First-principles data

As measured, Li3O4Ta (C2/c) has a volume of 9.43 Å³/atom (293 K, diffraction). We ran DFT-r2SCAN on monoclinic Li3O4Ta (P2/c, no. 13) and found that its atomic volume is 9.3 Å³/atom.
We ran DFT-r2SCAN on rhombohedral OPSmZn (R-3m, no. 166) and found that its atomic volume is 17.2 Å³/atom.